Q: What does DFT-r2SCAN give for brittle cleavage parallel to the (-201) crystallographic plane of Ga2O3 in C2/m (prototype: β-Ga2O3, cell: b < c < a, beta = 104°, cut: corrugated, interlock: 0.03 Å, termination: Ga/Ga)?
A: The longitudinal elastic stiffness along the plane's normal is 294 GPa.

Q: What does PBEsol ΔSCF on r2SCAN geometries give for the H_i–N_O complex in rutile SnO2 in P42/mnm (charge 0, atom: N with 1 H at 1.03 Å, 3 Sn at 2.10 to 2.12 Å and 1 O at 2.69 Å, part of the defect) (remark: such values missed their lab check)?
A: The core-level N 1s binding-energy shift (relative to N on O's site at charge -1) is 2.04 eV.

Q: What does LAK + defect scattering theory give for the point defect Ta_Si in TiSi2 in Fddd (axes labelled so that c > b > a) (remark: not checked against measurements)?
A: The residual resistivity in the dilute limit (averaged over directions) is 27.4 μΩ cm per at.%.

Q: What does PBEsol ΔSCF on r2SCAN geometries give for the V_O–N_O complex in baddeleyite-type HfO2 (charge -1, on the O site with 4 Hf at 2.14 to 2.25 Å, atom: Hf with 5 O at 2.06 to 2.23 Å and 1 N at 2.14 Å, 2.1 Å from the defect) (remark: such values missed their lab check, which had only other elements; the frozen core may make Hf's shifts 10 to 20% too large)?
A: The core-level Hf 4f binding-energy shift (relative to the perfect crystal) is -1.03 eV.

Task: estimate the vdW-DF2 result for H2O/θ-TaN(0001), bare Ta termination (molecular adsorbate, areal density 1.12 nm⁻²) (remark: the surface is metastable, as it has a lower form; at best metastable, as a reacted form is lower in r2SCAN+rVV10).
Answer: shortest bond from adsorbate O to surface Ta 2.34 Å

Q: What does rev-vdW-DF2 give for the reaction Rh(hfac)* → Rh(CF3C(O)CC(CF3)O)* + H* on Rh(111) (hfac: hexafluoroacetylacetonate) (remark: this method missed its lab check)?
A: The activation barrier from the adsorbed reactant is 1.01 eV.

Task: estimate the HSE06 on r2SCAN geometries result for an O atom (neighbours Zn at 1.93 Å (which has 4 O), Zn at 1.96 Å (2 O), Zn at 1.97 Å (5 O), In at 2.12 Å (5 O); 3.06 Å from the defect) at an O vacancy (charge 0; the missing O was bonded to 1 In and 3 Zn; nearest metals Zn at 1.4 Å, Zn at 1.8 Å, Zn at 1.9 Å, In at 2.3 Å and Zn at 3.0 Å) in amorphous In-Zn-O with In:Zn = 1:1 (remark: such values missed their lab check; a learned potential made the glass; the sign means little, as η is near 1).
Answer: quadrupole coupling C_Q of ¹⁷O -1.28 MHz and field-gradient asymmetry η 0.97

Task: estimate the DFT-r2SCAN result for a Zn atom (bonded to 6 O; to 4 O without the defect; 3.93 Å from the defect) at an O vacancy holding one H (charge -1; as H on metal; the missing O was bonded to 1 In and 2 Ga; nearest metals Ga at 1.5 Å, Ga at 1.7 Å, In at 2.7 Å, Zn at 3.1 Å and In at 3.5 Å) in non-crystalline In–Ga–Zn oxide with [In]:[Ga]:[Zn] = 1:3:2 (remark: such values missed their lab check; a learned potential made the glass; metals trap two of the electrons, and in HSE06 such forms are almost never as stable as charge +1).
Answer: quadrupole coupling C_Q of ⁶⁷Zn -20.1 MHz and field-gradient asymmetry η 0.76

Q: What does DFT-r2SCAN give for polar o-HfO2 co-doped on the cation sublattice with Al (6.25%) and Nb (6.25%) (unstressed, one Hf28Al2Nb2O64 SQS, uniform polarization inversion, SA-type oxygen displacement across the cation planes, Pbcm structure on the path) (remark: the same calculation in r2SCAN+rVV10 missed its lab check; real films switch at far lower fields)?
A: The intrinsic coercive field from the path's steepest slope (forward) is 17.2 MV/cm and the intrinsic coercive field from the path's steepest slope (backward) is 17.6 MV/cm.

Q: What does optB88-vdW//rev-vdW-DF2 give for detachment of NH3 from surface-bound Hf(NH3), with both NH3 and Hf staying adsorbed, on Hf/N-terminated HfN(100) (remark: this method puts whole depositions too far uphill; the program warned about an electronic state)?
A: The reaction energy (each species adsorbed separately) is 0.00 eV.

Task: estimate the optB88-vdW//rev-vdW-DF2 result for NiI2* on Ni/Si-terminated NiSi(111) (remark: the same calculation in rev-vdW-DF2 missed its lab check on binding energies; some starts fell apart, so it may be short-lived).
Answer: harmonic free energy of adsorption at 10 Pa (200 °C) -2.84 eV, harmonic free energy of adsorption at 10 Pa (300 °C) -2.57 eV and harmonic free energy of adsorption at 10 Pa (400 °C) -2.30 eV

Q: What does HISS give for a substitutional fluorine impurity (F_O) in an amorphous oxide of Ga and Zn in the atomic ratio 1:5 (on a threefold O site with Ga (1.82, 1.84 Å) and Zn (1.98 Å) neighbors in the defect-free host, Fermi energy at the conduction band edge, with respect to ½F2 and ½O2) (remark: a learned potential made the glass; not checked against measurements; one site in one model)?
A: The formation energy (charge +1) is 0.13 eV.

Task: estimate the r2SCAN+rVV10//rev-vdW-DF2 result for NiO in R-3m (remark: not checked against measurements; open d shells are described poorly without a U).
Answer: formation energy -1.3 eV/atom
Measurements on it find a formation enthalpy of -239.7 kJ/mol, or -1.242 eV/atom (powder, 298 K, experimental value from Kubaschewski's thermochemical tables).

Task: estimate the r2SCAN + T-matrix and Boltzmann transport result for interstitial Zn in wurtzite GaN in P63mc (charge +2, no free-carrier scattering, averaged over directions) (remark: this method missed its lab check on dopants that give free carriers; the defect's scattering is probably a little low).
Answer: threshold defect concentration (lowering the lattice thermal conductivity at 300 K by 10%) 4.1e+18 cm⁻³ and threshold defect concentration (lowering the lattice thermal conductivity at 300 K by 50%) 5.9e+19 cm⁻³

Task: estimate the LAK on r2SCAN geometries result for the 4H polytype of SiC (P6₃mc) with phosphorus substituted for 6.25% of its silicon atoms (3.0×10²¹ dopants per cm³) (ordered array of neutral impurities on quasi-cubic (k) sites, 4 nearest-neighbor C, pure host's r2SCAN lattice, local symmetry 3m, spin-orbit coupling neglected) (remark: not checked against measurements; another form is close in energy, and other methods may prefer it).
Answer: Fermi level above the conduction band edge (undoped host with as many electrons in rigid bands) 0.533 eV and density of states at the Fermi level (undoped host with as many electrons in rigid bands) 1.1e+22 per eV per cm³

Task: estimate the DFT-r2SCAN result for the point defect Y_Si in diamond cubic Si (charge state -1, Y relaxed off-center) (remark: rough, as an atom is too loosely held to be harmonic).
Answer: on-site force constant of Y (softest direction) 4.7 eV/Å², on-site force constant of Y (intermediate direction) 4.7 eV/Å² and on-site force constant of Y (stiffest direction) 11.5 eV/Å²

Q: What does r2SCAN+rVV10 give for initially clean bixbyite In2O3(111) after adsorption of 3.4 HF/nm² (1.78 nm² surface cell) (remark: a rebuilt layer, which a real surface needn't reach)?
A: The mean Bader charge before the modification (surface O bonded to 1 H of the added atoms) is -1.24 e, the mean Bader charge after the modification (surface O bonded to 1 H of the added atoms) is -1.26 e, the mean length of the intact back bonds to In before the modification (surface O bonded to 1 H of the added atoms) is 2.140 Å and the mean length of the intact back bonds to In after the modification (surface O bonded to 1 H of the added atoms) is 2.262 Å.

Task: estimate the harmonic transition-state theory on optB88-vdW//rev-vdW-DF2 result for the reaction step from AlH3Cl* and IrCl2* to AlH2Cl* and IrHCl2* on the Ir(111) facet (remark: the same calculation in rev-vdW-DF2 missed its lab check on barriers; a bond is so stretched that an adsorbate may be little more than its pieces; the barrier may be far too high, as the path may not begin at the reactant's lowest pose; only an estimate, as no saddle converged).
Answer: log10 of the forward rate constant in s⁻¹ (200 °C, per site at unit coverages) 7.5, log10 of the forward rate constant in s⁻¹ (300 °C, per site at unit coverages) 8.3, log10 of the forward rate constant in s⁻¹ (400 °C, per site at unit coverages) 8.9 and log10 of the backward rate constant in s⁻¹ (300 °C, per site at unit coverages) 8.2

Task: estimate the r2SCAN-D4//ωB97X-D3(BJ) result for the gas-phase ligand exchange Rh(C2H4)2Cp + Al(CH3)3 → Rh(C2H4)2(CH3) + Al(CH3)2Cp (remark: not checked against measurements).
Answer: transition-state enthalpy at 298 K (relative to the separated reactants, singlet path, step 2 of 2) 62.5 kJ/mol

Q: What does PBEsol on HSE06 geometries give for the point defect Si_Zr in m-ZrO2 (charge +1, spin 1/2, about C1 symmetry, nucleus: Si with 4 O at 1.62 to 1.70 Å, part of the defect, 3.35 Å from the atom with the most spin)?
A: The net spin on the atom (in its Voronoi cell) is 0.000 electrons.

Q: What does LAK on r2SCAN geometries give for a Zn atom (bonded to 4 O; 3.93 Å from the defect) at an O vacancy holding two H (charge 0; as two H on metals; the missing O was bonded to 4 In; nearest metals In at 2.3 Å, In at 2.6 Å, In at 2.6 Å, In at 2.8 Å and Zn at 3.0 Å) in amorphous In-Zn-O with In:Zn = 1:2 (remark: such values missed their lab check; a learned potential made the glass)?
A: The quadrupole coupling C_Q of ⁶⁷Zn is 22.7 MHz.

Q: What does r2SCAN-D4/SMD//B3LYP-D4 with no outer waters and a literature proton hydration energy give for the solution equilibrium C5H9NO2 ⇄ C5H8NO2⁻ + H⁺ (solvent: water) (ligand, in any protonation state: L-prolinate) (remark: the same calculation in ωB97M-V/SMD missed its lab check; the method's mean absolute error on like measurements is 3.4 log units)?
A: The pKa at 25 °C is 13.1.

Task: estimate the transition-state theory on r2SCAN+rVV10 result for the reaction Ru(tmm)(CO)3 → C7H5O3Ru* + H* (by C-H scission; Ru(tmm)(CO)3 = tricarbonyl(trimethylenemethane)ruthenium) at a full inhibitor layer of trimethylamine (bound by NMe3 → C3H8N* + ½ H2; 3.2 per nm²) on bare (0001) face of ruthenium (A = 1.57 nm², P = 10 Pa) (remark: not checked against measurements; assumes that the H is carried off; with estimated vibrations).
Answer: log10 of the net rate per site in s⁻¹, ignoring competing reactions (150 °C) -6.7, log10 of the net rate per site in s⁻¹, ignoring competing reactions (250 °C) -5.7 and log10 of the net rate per site in s⁻¹, ignoring competing reactions (350 °C) -4.9

Q: What does DFT-r2SCAN give for an In atom (with a share of the trapped electrons; neighbours O at 2.19, 2.19 and 2.23 Å; H at 2.33 Å; nearest metal In at 3.02 Å; 2.1 Å from the defect) at an O vacancy holding one H (charge -1; as H on metal; the missing O was bonded to 2 In, 1 Ga and 1 Zn; nearest metals Zn at 1.9 Å, Ga at 2.0 Å, In at 2.1 Å, In at 2.4 Å and Ga at 3.4 Å) in non-crystalline In–Ga–Zn oxide with [In]:[Ga]:[Zn] = 3:1:2 (remark: such values missed their lab check, which had only other elements; a learned potential made the glass; it may ionize in a larger cell; metals trap two of the electrons, and in HSE06 such forms are almost never as stable as charge +1; the sign means little, as η is near 1)?
A: The quadrupole coupling C_Q of ¹¹⁵In is -156 MHz and the field-gradient asymmetry η is 0.88.

Task: estimate the r2SCAN+rVV10 result for Li and B co-doped wurtzite ZnO (16.7% and 16.7% of cation sites, respectively) (zero stress, one Zn32Li8B8O48 special quasirandom structure (SQS)).
Answer: volume per cation site 21.23 Å³, c/a ratio 1.597 and mean internal parameter u 0.3771

Q: What does HSE06-D3(BJ)//r2SCAN+rVV10 give for the etch step (*O)2SiF(OH) + HF(g) + NH3(g) → (*O)SiF2(OH) + *OH + NH3(g) (HF breaking the Si-O back bond, with NH3 as the proton's relay) on amorphous SiO2 with 4.1 OH per nm² (at a site where one Si atom starts bonded to F at 1.59, O at 1.59, O at 1.61, O at 1.63 Å, 1.45 nm² cell) (remark: not checked against measurements; a better way to the gas may need less; one patch of a glass that a learned potential made; one site of one small amorphous model; the reference surface relaxed to a lower form; the surface is metastable, as it has a lower form)?
A: The desorption energy of the gaseous product is 0.77 eV.

Q: What does DFT-r2SCAN give for a Zn atom (bonded to 4 O at 1.98 to 2.05 Å) in amorphous In-Ga-Zn oxide (In:Ga:Zn = 1:1:4) (defect-free, quenched sample 4) (remark: such values missed their lab check; a learned potential made the glass)?
A: The quadrupole coupling C_Q of ⁶⁷Zn is 19.2 MHz and the field-gradient asymmetry η is 0.53.

Q: What does ωB97M-V//ωB97X-D3(BJ) give for F⁺ elimination from InF2Cl⁺ in vacuum to yield InFCl (remark: not checked against measurements)?
A: The dissociation energy at 0 K is 10.13 eV.

Q: What does harmonic transition-state theory on RPBE//rev-vdW-DF2 give for the reaction Nb(CH3)Cl* → NbCl* + CH3* on Si-terminated NbSi2(10-12)?
A: The log10 of the forward rate constant in s⁻¹ (200 °C) is 7.9, the log10 of the forward rate constant in s⁻¹ (300 °C) is 8.9, the log10 of the forward rate constant in s⁻¹ (400 °C) is 9.5 and the log10 of the backward rate constant in s⁻¹ (300 °C, per site at unit coverages) is 3.4.

Task: estimate the r2SCAN+rVV10 result for SO2 adsorbed on a bare TiN(100) slab (molecular adsorbate, areal density 0.86 nm⁻²).
Answer: shortest bond from adsorbate S to surface Ti 2.59 Å, shortest bond from adsorbate O to surface Ti 2.03 Å and largest change in S-O bond length on adsorption 0.163 Å

Task: estimate the ωB97X-D3(BJ) result for gaseous SiF3(NHMe)⁺ (doublet, cation of: trifluoro(methylamino)silane).
Answer: Si-F distance (center to ligand) 1.552 Å, Si-N distance 1.821 Å, smallest F-Si-F angle 114 degrees, largest F-Si-F angle 115 degrees, smallest F-Si-N angle 104 degrees and largest F-Si-N angle 105 degrees

Task: estimate the ωB97X-D3(BJ) result for gaseous Ni(NH3) (name: amminenickel) (remark: a ground state's spin is unsure).
Answer: zero-point energy 1.020 eV, lowest harmonic wavenumber 289 cm-1 and highest harmonic wavenumber 3595 cm-1